{"compound": "Na2MoO4", "space_group": "Fd-3m, no. 227", "method": "PBE0", "formation energy [eV/atom]": -2.1, "experiment": "formation enthalpy = -1470 kJ/mol (solution calorimetry)"}
{"compound": "Hf2Au", "space_group": "I4/mmm", "method": "rVV10", "formation energy [eV/atom]": -0.4}
{"compound": "Cs2HfF6", "space_group": "P-3m1", "method": "rev-vdW-DF2", "remark": "without LO-TO splitting", "highest optical phonon frequency at Γ [1/cm]": 574}
{"compound": "K3SmGa3B12S12I", "space_group": "P6322, no. 182", "system": "single point on the r2SCAN geometry", "method": "LC-ωPBE", "remark": "4f levels left out", "theoretical smallest valence-to-conduction band separation at the same k-point [eV]": 8.53, "experiment": "optical gap = 2.35 eV (diffuse reflectance)"}
{"compound": "KF", "space_group": "Fm-3m", "method": "LAK", "effective isotropic shear modulus μ [GPa]": 20.0, "aggregate Young's modulus [GPa]": 51.7, "aggregate Poisson's ratio": 0.295, "elastic stiffness constant C11 [GPa]": 94.4, "elastic stiffness constant C12 [GPa]": 15.7, "elastic stiffness constant C13 [GPa]": 15.7, "experiment": "shear modulus = 16.41 GPa (rock salt, 300 K, Hill average of single-crystal constants, ultrasonic pulse), Young's modulus = 41 GPa, Poisson's ratio = 0.27 (rock salt, 298 K, Hill average of single-crystal constants, ultrasonic pulse), C11 = 64.9 GPa (single crystal, 300 K), C12 = 14.6 GPa (NaCl type, single crystal, 298 K)"}
{"compound": "BaMgF4", "space_group": "Cmc21, no. 36", "method": "r2SCAN0, Reuss's bound, as under hydrostatic pressure", "bulk modulus B [GPa]": 59, "experiment": "bulk modulus = 60.65 GPa (orthorhombic, 293 K, adiabatic, Hill average of measured single-crystal constants, ultrasonic pulse)"}
{"compound": "Ru3Sn7", "space_group": "Im-3m, no. 229", "method": "r2SCAN meta-GGA", "atomisation energy per atom [eV/atom]": 4.30}
{"compound": "NaBrO3", "space_group": "P213, no. 198", "method": "r2SCAN+rVV10", "atomisation energy per atom [eV/atom]": 2.89}
{"compound": "wurtzite CdS", "space_group": "P63mc, no. 186", "method": "vdW-DF3-opt2", "theoretical smallest valence-to-conduction band separation at the same k-point [eV]": 1.00, "experiment": "band gap = 2.42 eV (bulk)"}
{"compound": "InI", "space_group": "Cmcm, no. 63", "method": "r2SCAN meta-GGA", "formation energy [eV/atom]": -0.6, "experiment": "formation enthalpy = -116 kJ/mol, or -0.601 eV/atom (orthorhombic)"}
{"compound": "hcp Co", "method": "DFT-LDA", "effective isotropic shear modulus μ [GPa]": 134, "aggregate Young's modulus [GPa]": 345, "aggregate Poisson's ratio": 0.291, "elastic stiffness constant C11 [GPa]": 464, "elastic stiffness constant C12 [GPa]": 211, "elastic stiffness constant C13 [GPa]": 152, "experiment": "shear modulus = 80 GPa (298 K), Young's modulus = 215 GPa (α (hexagonal), 293 K), Poisson's ratio = 0.31 (polycrystal, 295 K), C11 = 307 GPa (hexagonal, single crystal, 298 K, adiabatic), C12 = 165 GPa (single crystal, 298 K), C13 = 103 GPa (hcp)"}
{"compound": "Bi4Si3O12", "space_group": "I-43d, no. 220", "method": "r2SCAN+D4", "lattice constant a [Å]": 10.262, "experiment": "a = 10.287 Å (diffraction)"}
{"compound": "rutile ZnF2", "space_group": "P42/mnm", "method": "vdW-DF3-opt2", "cell volume per atom [Å^3/atom]": 12, "experiment": "volume = 11.55 Å³/atom (diffraction)"}
{"compound": "CaZn2N2", "space_group": "P-3m1, no. 164", "method": "revTPSS", "lattice constant a [Å]": 3.452, "lattice parameter c [Å]": 5.959, "experiment": "a = 3.464, c = 6.01 Å (powder X-ray diffraction)"}
{"compound": "Zn3In2S6", "space_group": "P3m1, no. 156", "method": "HSE06 hybrid DFT", "lattice constant a [Å]": 3.896, "lattice parameter c [Å]": 18.216, "experiment": "a = 3.87, c = 18.9 Å (diffraction)"}
{"compound": "sellaite (MgF2)", "method": "vdW-DF-cx", "formation energy [eV/atom]": -3.6, "experiment": "formation enthalpy = -1124 kJ/mol (298 K, fluorine bomb calorimetry)"}